DFT results

VReS4, 2D slab by optB88-vdW -> ionization potential 5.65 eV
TaVO5 in Pm, at 6 GPa by DFT-LDA -> volume 11.2 Å3/atom [measured: TaVO5 (Pnma) at ambient pressure: volume = 16.19 Å³/atom (diffraction)]
ZrS in #129, ε_biax = -2.25% in the (001) plane by DFT (r2SCAN) (remark: doubtful) -> energy relative to the unstrained structure 16.09 meV per atom
Co4Hf4Si7 in #139, uniaxially strained by +1% along [001] by MACE-MPA-0 (machine-learned potential) -> volume 13.9 Å3/atom